First-principles data

With PBEsol, we obtain for tetragonal Mg3PtAu2 in No. 123 a ΔE_f of -0.7 eV per atom. Calculations on orthorhombic FePt2Pd in No. 47 with EAM (force field) yield a compression modulus of 255 GPa. Calculations on orthorhombic NbMoTi2O8 in No. 21 (-3% equibiaxial strain in (001)) with r2SCAN yield a volume per atom of 12 Å3/atom. With PBEsol, we obtain for monoclinic FeCo2Ge4 in No. 12 (+0.8% equibiaxial strain in (001)) an a of 12.21 Å, a unit-cell parameter b of 3.025 Å, a unit-cell edge length c of 5.979 Å, a density ρ of 7.684 g/cm^3, a mean nearest-neighbor separation of 2.290 Å and a minimum first-shell distance around Ge of 2.252 Å. Calculations on tetragonal ordered Tl2Se2.5Te0.5 in No. 87 (at p = 1.5 GPa) with r2SCAN yield a volumetric strain of -3.614 %. With HSE06, we obtain for AgBC4As4 in P-43m an energy at which optical absorption first reaches 10 per micrometre of 3.667 eV, an optical reflectivity at a wavelength of 589 nm of 12.76 %, an index of refraction n for 589 nm light of 2.111, an extinction coefficient k at 589 nm of 0.000, an index of refraction n for 193 nm light of 1.620 and an extinction coefficient k at 193 nm of 0.979. With optB88-vdW, we obtain for trigonal indium selenobromide (InSeBr) in No. 156 an average electron effective mass of 0.18 mₑ. With DD-r2SCANH, we obtain for CsCl-type barium monosulfide (at p = 1.5 GPa) a calculated electronic band gap of 2.8 eV. As measured, BaS (Fm-3m) at ambient pressure has a band gap of 3.81 eV (an indirect gap, at an unstated temperature). Calculations on rhombohedral TaNb5N6 in No. 146 with r2SCAN yield an electronic density of states near the Fermi level (within about 0.4 eV) of 0.297 states/eV per atom. Calculations on tetragonal CuZnO2 in No. 141 with LDA yield a net magnetization of 0.0 μB/atom. Calculations on Nb2Au3 in I4/mmm with PBEsol+DMFT yield a largest paramagnetic-state d-shell local moment at long times of 0.123 μ_B, a maximum equal-time d-shell moment of 1.764 μ_B and a quasiparticle mass renormalisation of 1.107. With PBEsol, we obtain for tetragonal Sr3HfTiO7 in No. 107 (+1.5% equibiaxial strain in (110)) a volume per atom of 14 Å3/atom.